Within DFT-PBE, BaMg2Bi2 [P-3m1] is found to have a cell volume per atom of 35.0 Å³/atom. Experiment gives BaMg2Bi2 (P-3m1) a volume of 33.63 Å³/atom (diffraction).
Within PET-OMat-S (machine-learned potential), SnGeC2 [P63mc] is found to have a cell volume per atom of 14.3 Å³/atom.